Calculated properties

According to PET-MAD-S 1.6 (machine-learned potential), ZrPt (Cmcm) has an atomic volume of 19.2 Å³ per atom. Experiment gives ZrPt (Pm-3m) a volume of 18.13 Å³/atom (diffraction). At the vdW-DF-cx level, Ca2N (R-3m) shows an electronic density of states near the Fermi level (within about 0.2 eV) of 0.283 states/eV per atom and a mean carrier speed at the Fermi energy of 4.878 10⁵ m/s. According to WC, Pb2FeNbO6 (Pmm2) (on the lattice of Ba2FeNbO6) has a net magnetization of 0.43 Bohr magnetons per atom. According to r2SCAN, Cu3SSe2 (Cmcm) has an atomic volume of 18.5 Å³ per atom. According to PBE, bcc Fe (+3% biaxial strain in the (001) plane, other dimensions held) has a mean NN distance of 2.499 Å, a shortest center-to-vertex distance in the Fe coordination polyhedron of 2.499 Å and a longest Fe–neighbour distance in the first coordination sphere of 2.499 Å. According to PBE, GaAlN2 (P3m1) has a Hill shear modulus of 111.6 GPa, a Young's modulus E in the Hill approximation of 277.6 GPa, an elastic stiffness coefficient c11 of 343.8 GPa, an elastic stiffness coefficient c12 of 115.3 GPa and an elastic stiffness coefficient c13 of 85.80 GPa. At the PBE level, Li2NbBiO6 (R3) shows a calculated bandgap energy of 1.42 eV. According to r2SCAN, a two-dimensional structure of In6TeSe3S2 has a calculated lowest direct bandgap of 2.029 eV. According to HSE06, Ga2NP (P-4m2) has a calculated bandgap energy of 1.30 eV. At the r2SCAN level, w-BN (remark: without LO-TO splitting) shows a highest phonon wavenumber at q = 0 (without LO–TO splitting) of 1142 cm⁻¹. Measurements on BN (hexagonal, P63/mmc) find a highest zone-centre phonon of 1370 cm⁻¹ (Lorentz oscillator parameters from literature infrared data). According to LDA, ilmenite-type MgSnO3 (R-3) has a mass density of 5.777 g/cm^3, a mean NN distance of 2.024 Å, a lattice constant a of 5.227 Å, a unit-cell edge length c of 13.93 Å and an average nearest-neighbor distance at the 6-coordinate Sn site of 2.071 Å. Experimentally, it has a = 5.234 Å (rhombohedral). According to LDA, R-Nb2O5 (C2/m) (+2% biaxial strain in the (001) plane) has an atomic volume of 14.0 Å³ per atom. In the lab, unstrained Nb2O5 (C2/m) shows a volume of 14.64 Å³/atom (diffraction).